| compound | space group | system | theory | remark | highest zone-center phonon frequency [cm⁻¹] | experiment |
|---|---|---|---|---|---|---|
| MgSiO3 | R3c | +2.4% biaxial strain in the (0001) plane, other dimensions held | DFT-PBE | without LO-TO splitting | 761 | unstrained MgSiO3 (R-3): highest zone-centre phonon 802 cm⁻¹ (powder, 293 K, Raman spectroscopy) |
| Sr2H3I | No. 164 | +2% uniaxial deformation along [1-100], cell otherwise fixed | DFT-PBE | without LO-TO splitting | 904 | - |
| hexagonal CdTe | No. 186 | +1.5% [1-100] uniaxial strain | DFT-PBEsol | without LO-TO splitting | 145 | unstrained CdTe (F-43m): highest zone-centre phonon 141 cm⁻¹ (Raman scattering) |
| B2 IrAl | - | - | r2SCAN+rVV10 | without LO-TO splitting | 300 | - |
| Ge5C3 | P3m1 | - | GFN1-xTB (tight binding) | without LO-TO splitting | 1016 | - |
| VRuSi | F-43m | - | DFT-PBEsol | without LO-TO splitting | 292 | - |
| zinc-blende CdSe | No. 216 | biaxially strained by -1.5% in the (111) plane | PET-OMat-S (machine-learned potential) | without LO-TO splitting | 160 | unstrained CdSe (zincblende, F-43m): zone-centre TO phonon 169 cm⁻¹ (300 K) |
| ordered MgSe0.8Te0.2 | No. 119 | - | PET-MAD-S 1.6 (machine-learned potential) | without LO-TO splitting | 326 | - |
| GaP | F-43m | on the lattice of GaAs | MACE-MPA-0 (machine-learned potential) | without LO-TO splitting | 285 | unstrained GaP (zinc blende, F-43m): highest zone-centre phonon 367 cm⁻¹ (Raman spectroscopy) |
| Hf2ZrCN2 | No. 107 | - | MACE-MPA-0 (machine-learned potential) | without LO-TO splitting | 545 | - |
| alpha-LiGaO2 | R-3m | +1.2% uniaxial strain along [11-20] | DFT-PBEsol | without LO-TO splitting | 562 | - |
| ScB2N3 | No. 193 | - | DFT (LDA) | without LO-TO splitting | 1252 | - |
| HfSi5N8 | No. 166 | - | MACE-MPA-0+D3(BJ) (machine-learned potential) | without LO-TO splitting | 952 | - |
| MoS2 | - | sheet, on the lattice of MoSe2 | Stillinger-Weber (force field) | without LO-TO splitting | 502 | - |
| ordered Ga0.25Al0.75N | No. 115 | - | CHGNet 0.3.0 (machine-learned potential) | without LO-TO splitting | 729 | - |
| TlGaSe2 | - | isolated sheet | PET-OMAD-S (machine-learned potential) | without LO-TO splitting | 249 | - |
| rock-salt ZrC | No. 225 | - | DFT-PBE | without LO-TO splitting | 419 | zone-centre TO phonon 13 THz (zone-centre optical mode, TO and LO not distinguished) |
| Li2YBiS4 | No. 12 | - | revPBE | without LO-TO splitting | 283 | - |
| Y6InAlN8 | C2/m | +0.75% uniaxial strain along [100] | PET-OMAD-S (machine-learned potential) | without LO-TO splitting | 599 | - |
| InSbS2 | No. 166 | - | PET-OMAD-S (machine-learned potential) | without LO-TO splitting | 223 | - |
| ScNbO4 | Cmmm | on the lattice of GaNbO4 | DFT-PBEsol | without LO-TO splitting | 885 | - |
| w-BN | No. 186 | -2% [11-20] uniaxial strain | DFT-PBEsol | without LO-TO splitting | 1129 | unstrained BN (hexagonal layered (h-BN), P63/mmc): highest zone-centre phonon 1365 cm⁻¹ (powder, Raman spectroscopy) |
| LaCl3 | No. 176 | using the LaBr3 cell parameters | DFT-PBE | without LO-TO splitting | 210 | - |
| BaY2FeO5 | No. 71 | - | SevenNet-0 (machine-learned potential) | without LO-TO splitting | 693 | - |
| CrBr2 | No. 12 | - | rVV10 | not the ground state; without LO-TO splitting | 256 | - |
| Cd3MgSn2O8 | No. 6 | - | SevenNet-l3i5 (machine-learned potential) | without LO-TO splitting | 584 | - |
| CoBi2FeO6 | No. 12 | - | PET-OMat-S (machine-learned potential) | without LO-TO splitting | 633 | - |
| zinc-blende AlP | - | biaxially strained by +1.6% in the (001) plane | PBEsol+D3(BJ) | without LO-TO splitting | 441 | unstrained AlP (zincblende, F-43m): zone-centre TO phonon 54.5 meV |
| Mg3N2O8 | No. 14 | - | SevenNet-0 (machine-learned potential) | without LO-TO splitting | 978 | - |
| C | No. 166 | -1% [11-20] uniaxial strain | rVV10 | without LO-TO splitting | 1595 | unstrained C (diamond, Fd-3m): highest zone-centre phonon 1332 cm⁻¹ (single crystal, Raman) |
| Na2HCl | No. 166 | biaxially strained by -1% in the (10-10) plane | DFT-PBE | without LO-TO splitting | 661 | - |
| Al3As2Sb | No. 156 | - | DFT-r2SCAN | without LO-TO splitting | 372 | - |